Calculated properties

Q: What does LDA give for ZrSiSe [P4/nmm] (on the lattice of ZrSiTe) (remark: doubtful)?
A: The elastic stiffness c11 is 178.3 GPa, the elastic stiffness c12 is 24.67 GPa, the elastic stiffness c13 is 27.94 GPa, the elastic stiffness c33 is -27.83 GPa and the elastic stiffness c44 is 51.98 GPa.

Task: estimate the LDA result for Zn2GeSe3 [P3m1].
Answer: effective mass of electrons 0.52 m_0

Q: What does SevenNet-l3i5 (machine-learned potential) give for rocksalt magnesium sulfide (-1% uniaxial strain along [001])?
A: The strain energy E$_{s}$ is 0.559 meV/atom and the uniaxial normal stress (compression negative) is -1.014 GPa.

Task: estimate the GW (G₀W₀@LDA) result for BaMg$_{2}$P$_{2}$ [P-3m1] (+2.4% biaxial strain in the (10-10) plane, other dimensions held).
Answer: theoretical band gap 1.85 eV

Q: What does HSEsol give for NaHZr$_{2}$O$_{5}$ [Cm]?
A: The theoretical band gap is 4.27 eV.

Task: estimate the HSE06 result for YScAlN$_{3}$ [P3m1] (+2.4% uniaxial strain along [1-100], other dimensions held).
Answer: theoretical lowest direct band-gap energy E$_{dir}$ 2.566 eV

Q: What does HSE06 give for a nanosheet of ordered ZrSTe$_{0.75}$Se$_{0.25}$ (on the lattice of Sn4S4Te3Se) (remark: doubtful)?
A: The CBM depth below vacuum is 4.70 eV.

Q: What does PBE give for B1 scandium nitride (-3% biaxial strain in the (001) plane, other dimensions held) (remark: without LO-TO splitting)?
A: The highest phonon wavenumber at q = 0 (without LO–TO splitting) is 387 1/cm.
Experiment gives ScN (Fm-3m) a highest zone-centre phonon of 340.7 cm⁻¹ (film, spectroscopic ellipsometry).

Q: What does PET-OMAD-S (machine-learned potential) give for ordered GaP$_{0.2}$Sb$_{0.8}$ [R3m]?
A: The lowest Γ-point phonon frequency excluding acoustic modes (imaginary reported as negative) is 32.00 1/cm.

Task: estimate the LDA result for AuIn$_{3}$ [P6$_{3}$/mmc] (remark: doubtful).
Answer: mean density of states in a window of roughly ±0.2 eV centred on E$_{F}$ 0.440 states/eV per atom

Task: estimate the SevenNet-0 (machine-learned potential) result for La$_{2}$PbSnO$_{6}$ [R-3].
Answer: bulk modulus K 81 GPa

Q: What does LDA give for HfTi3Si4 [Pmma]?
A: The unit-cell parameter a is 3.644 Å, the b lattice parameter is 7.581 Å, the lattice parameter c is 8.415 Å, the density is 6.207 g cm⁻³ and the average nearest-neighbor distance is 2.610 Å.

Q: What does LDA give for t-zirconia (+3% uniaxial strain along [110], other dimensions held)?
A: The strain energy E$_{s}$ is 14.74 meV/atom and the uniaxial normal stress (compression negative) is 14.27 GPa.

Q: What does PBEsol give for GdScTe$_{2}$ [R-3m] (-1.6% uniaxial strain along [1-100])?
A: The ⟨v$_{F}$⟩ is 2.975 10⁵ m/s, the largest on-site spin moment is 6.681 μB, the strain energy E$_{s}$ is 0.841 meV/atom and the uniaxial normal stress (compression negative) is -0.675 GPa.

Task: estimate the PBE result for BaMnSO$_{2}$ [P4/mmm].
Answer: theoretical band gap 0.00 eV

Task: estimate the LDA result for sodium manganese dioxide [P-1] (-1.2% biaxial strain in the (001) plane).
Answer: largest on-site spin moment 3.709 μB
Measurements on unstrained NaMnO2 (P-1) find an ordered moment of 2.92 μB (for Mn, neutron powder diffraction).

Q: What does PBE give for Co3Ni2Si10 [Immm]?
A: The mean density of states in a window of roughly ±0.4 eV centred on E$_{F}$ is 0.223 states/eV per atom.

Q: What does PBE give for lanthanum yttrium oxide [P3m1]?
A: The theoretical lowest direct band-gap energy E$_{dir}$ is 4.443 eV.

Task: estimate the PBEsol result for Ti$_{2}$TaRu$_{3}$ [Cmmm] (+1.5% shear strain between [001] and [100]).
Answer: strain energy E$_{s}$ 1.004 meV/atom and shear stress 1.472 GPa

Q: What does PBEsol give for Au3InGa2C3 [P-62m]?
A: The theoretical band gap is 0.00 eV.

Task: estimate the PBE0@PBE result for α-cristobalite silica (-2% uniaxial strain along [110]).
Answer: theoretical lowest direct band-gap energy E$_{dir}$ 8.065 eV
When unstrained SiO2 (P42/mnm) is measured, the optical gap is 8.75 eV (single crystal, 290 K, optical absorption threshold).

Task: estimate the PBE+U result for VBi$_{4}$Al$_{7}$O$_{18}$ [P2].
Answer: unit-cell parameter a 7.826 Å, b lattice parameter 5.840 Å, lattice parameter c 8.289 Å and interaxial angle β in the conventional cell 90.10 degrees

Q: What does HSE06 give for ordered In$_{0.6}$Ga$_{0.4}$P$_{0.4}$As$_{0.6}$ [R3m] (+1% biaxial strain in the (0001) plane)?
A: The theoretical lowest direct band-gap energy E$_{dir}$ is 0.616 eV.

Q: What does PBEsol give for ordered Ba$_{0.5}$Sr$_{0.5}$ZrO$_{3}$ [P4/mmm]?
A: The energy relative to the Amm2 ordering is 2.315 meV/atom.

Q: What does PET-OMAD-S (machine-learned potential) give for In$_{3}$Ga$_{4}$N$_{7}$ [R3m] (remark: without LO-TO splitting)?
A: The highest phonon wavenumber at q = 0 (without LO–TO splitting) is 681 1/cm.

Task: estimate the PBEsol result for ordered AlAs$_{0.5}$Sb$_{0.5}$ [P-4m2] (+1% uniaxial strain along [110]) (remark: without LO-TO splitting).
Answer: highest phonon wavenumber at q = 0 (without LO–TO splitting) 354 1/cm

Q: What does GFN1-xTB (tight binding) give for ordered Ge$_{0.5}$Si$_{2}$Sn$_{0.5}$C$_{2}$ [P3m1] (at 4 GPa)?
A: The mean atomic volume is 13.2 Å³ per atom.

Task: estimate the PBE result for MnCo7 [P4/mmm] (+1.2% biaxial strain in the (001) plane).
Answer: mean density of states in a window of roughly ±0.2 eV centred on E$_{F}$ 1.440 states/eV per atom, degree of spin polarisation around E$_{F}$ -24.72 % and largest on-site spin moment 1.743 μB

Task: estimate the PBEsol result for protactinium tetrachloride [I4$_{1}$/amd].
Answer: largest on-site spin moment 0.880 μB

Task: estimate the PET-OMat-S (machine-learned potential) result for iron palladium [P-6m2].
Answer: mean atomic volume 13.9 Å³ per atom

Q: What does r2SCAN give for B3 aluminum phosphide (-2% biaxial strain in the (001) plane)?
A: The theoretical lowest direct band-gap energy E$_{dir}$ is 3.965 eV.
As measured, unstrained AlP (zincblende, F-43m) has a smallest direct gap of 3.62 eV (300 K, excitonic gap, photoluminescence).

Q: What does SevenNet-l3i5 (machine-learned potential) give for TaSiC$_{2}$ [P3m1]?
A: The bulk modulus K is 200 GPa.